Simulation summary

LDA (VWN) gives InTe in R3m a calculated Eg^dir of 0.162 eV. In experiments on InTe (tetragonal TlSe-type, I4/mcm), the band gap is 0.4 eV (77 K, scanning tunnelling spectroscopy). LDA predicts that Zn4Si3GeN8 in P1, triclinic (P = 6 GPa) has a calculated Eg^dir of 3.648 eV.